Task: estimate the r2SCAN+rVV10 result for pilsenite (Bi4Te3) [R-3m].
Answer: LSPR quality factor −ε′/ε″ (λ = 633 nm) 0.00 and R at 633 nm 69 %

Task: estimate the r2SCAN result for ZrW2 [Fd-3m].
Answer: volume per atom 18.5 Å^3/atom
Experimentally, it has a volume of 18.51 Å³/atom (diffraction).

Q: What does r2SCAN give for kappa-Al$_2$O$_3$?
A: The volume per atom is 9.0 Å^3/atom.
In experiments on Al2O3 (Pna21), the volume is 8.97 Å³/atom (diffraction).

Task: estimate the r2SCAN+rVV10 result for MnS [P6$_3$/mmc].
Answer: conduction-band density of states effective mass 1.57 mₑ, lightest principal electron mass 0.53 mₑ, largest principal value of the conduction-band effective mass tensor 1.21 mₑ, energy separation to the next conduction band at the CBM 1.75 eV, valence-band DOS effective mass 0.82 mₑ and lowest hole effective mass in any crystal direction 0.39 mₑ

Q: What does r2SCAN give for LiAgF$_4$ [C2/m]?
A: The mass per unit volume is 4.32 g/cm3, the decomposition energy ΔE$_d$ (compound minus competing phases) is 10 meV per atom and the cohesive energy (E$_{coh}$) is 3.21 eV atom⁻¹.

Q: What does HSE06 give for Hg$_2$ZnI$_2$Br$_4$ [C222]?
A: The calculated minimum direct band gap is 2.62 eV.

Task: estimate the r2SCAN result for SrMgSn$_2$O$_6$ [R3].
Answer: conduction-band density of states effective mass 0.33 mₑ, lightest principal electron mass 0.31 mₑ, largest principal value of the conduction-band effective mass tensor 0.39 mₑ, energy separation to the next conduction band at the CBM 3.66 eV, valence-band DOS effective mass 14.67 mₑ and lowest hole effective mass in any crystal direction 3.76 mₑ

Q: What does r2SCAN give for AgHg$_2$Pt$_3$Se$_6$ [P-3m1]?
A: The ΔH$_f$ is -0.34 eV atom⁻¹.

Q: What does r2SCAN give for Y$_3$AlO [Pm-3m]?
A: The ΔH$_f$ is -1.48 eV atom⁻¹.

Q: What does r2SCAN+rVV10 give for Hf(CN$_2$)$_2$ [Pn-3m]?
A: The ΔH$_f$ is -0.43 eV atom⁻¹.

Task: estimate the HSE06 result for CaNb2O6 [Pbcn].
Answer: calculated minimum direct band gap 5.35 eV

Task: estimate the an optimally tuned hybrid (PBE-based, with a spin-orbit correction) result for Li$_2$(NH$_2$)Br [Pmmn].
Answer: calculated E$_g$^dir − E$_g$ (optimally tuned hybrid) 0.04 eV